Simulation summary

Compound & Space group & System & experiment & Theory & Remark & Highest phonon wavenumber at q = 0 (without LO–TO splitting) [cm-1] \\
\hline
SrPdAl$_{3}$ & I4mm, no. 107 & - & - & LDA & without LO-TO splitting & 319 \\
β-BiAsO$_{4}$ & - & - & - & HSE06 & without LO-TO splitting & 829 \\
Hf$_{2}$IrAg & P4/mmm, no. 123 & - & - & PBEsol & without LO-TO splitting & 177 \\
CdSb$_{2}$ & I4$_{1}$22, no. 98 & - & - & PET-OMAD-S (machine-learned potential) & without LO-TO splitting & 166 \\
Ge6SSeTe4 & P3m1 & -3% biaxial strain in the (0001) plane, other dimensions held & - & r2SCAN+rVV10 & without LO-TO splitting & 246 \\
ZrTa$_{2}$C$_{2}$ & Immm, no. 71 & - & - & PET-OMAD-S (machine-learned potential) & without LO-TO splitting & 654 \\
Hf6NiAl2 & P-62m & - & - & PET-OMat-S (machine-learned potential) & without LO-TO splitting & 294 \\
LaLiBi$_{2}$ & P4/nmm, no. 129 & at the lattice parameters of LaPdBi$_{2}$ & - & PET-OMat-S (machine-learned potential) & without LO-TO splitting & 361 \\
Y$_{2}$SiS & P4/mmm, no. 123 & at the lattice parameters of Y$_{2}$SiSe & - & LDA & without LO-TO splitting & 298 \\
ordered Al$_{0.5}$Ga$_{0.5}$N & P-4m2, no. 115 & - & - & PBEsol & without LO-TO splitting & 767 \\
FeB-type TiSi & Pnma & +2.25% shear strain between [100] and [010] & - & PBEsol & without LO-TO splitting & 468 \\
Pt$_{2}$Cu$_{5}$Ni & I4/mmm, no. 139 & (100) plane strained biaxially by +2%, remaining dimensions unchanged & - & EAM (force field) & without LO-TO splitting & 266 \\
VRh & Cmmm, no. 65 & (100) plane strained biaxially by +4.5%, remaining dimensions unchanged & - & PBEsol & without LO-TO splitting & 279 \\
w-BN & P6$_{3}$mc, no. 186 & [1-100]–[11-20] shear strain: +1.12% & unstrained BN (hexagonal, AA' stacking, P63/mmc): highest zone-centre phonon 1367 cm⁻¹ (infrared spectroscopy) & MACE-MPA-0+D3(BJ) (machine-learned potential) & without LO-TO splitting & 1096 \\
ordered PbSe$_{0.8}$Te$_{0.2}$ & R-3m, no. 166 & (0001) in-plane biaxial strain of -2% & - & HSE06 & without LO-TO splitting & 154 \\
GaTaO$_{4}$ & Cmmm, no. 65 & - & - & MACE-MPA-0 (machine-learned potential) & without LO-TO splitting & 778 \\
Ti$_{2}$TaLi & P4/mmm, no. 123 & - & - & PET-OMat-S (machine-learned potential) & without LO-TO splitting & 357 \\
ordered InSb$_{0.75}$P$_{0.25}$ & Cm, no. 8 & - & - & r2SCAN & without LO-TO splitting & 283 \\
ordered Sn$_{0.1}$Si$_{0.9}$ & I-4, no. 82 & - & - & r2SCAN & without LO-TO splitting & 505 \\
NaBaAgGeSe4 & I-4 & - & - & PBEsol & without LO-TO splitting & 268 \\
Mg$_{2}$Cu$_{3}$Sb & R-3m, no. 166 & - & - & PBEsol & without LO-TO splitting & 276 \\
Cd2ZrO4 & Pbam & on the lattice of Ca2ZrO4 & - & PBEsol & without LO-TO splitting & 601 \\
FrLuSe$_{2}$ & R-3m, no. 166 & - & - & PBEsol & without LO-TO splitting & 167 \\
CsPbO$_{6}$I & P312, no. 149 & - & - & r2SCAN & without LO-TO splitting & 670 \\
Mg2Pb3S5 & R-3m & -2% uniaxial strain along [1-100] & - & MACE-MPA-0 (machine-learned potential) & without LO-TO splitting & 332 \\
MnFe2Si & Fm-3m & -1.5% uniaxial strain along [001] & - & HSE06 & doubtful; without LO-TO splitting & 284 \\
NiAs-type IrSn & - & P = 6 GPa & - & GAM & without LO-TO splitting & 175 \\
Sc2Se & I4/mmm & - & - & HSE06 & without LO-TO splitting & 320 \\
BaAgZn$_{2}$Ga & Imm2, no. 44 & - & - & PET-OMAD-S (machine-learned potential) & without LO-TO splitting & 175 \\
Ga$_{4}$Al$_{3}$N$_{3}$Sb$_{4}$ & R3m, no. 160 & - & - & PET-OMAD-S (machine-learned potential) & without LO-TO splitting & 685 \\
Tl2Ga2S3Te & P3m1 & at 2 GPa & - & MACE-MPA-0+D3(BJ) (machine-learned potential) & without LO-TO splitting & 284 \\
LiNbIrGa & F-43m, no. 216 & - & - & PBEsol & without LO-TO splitting & 430 \\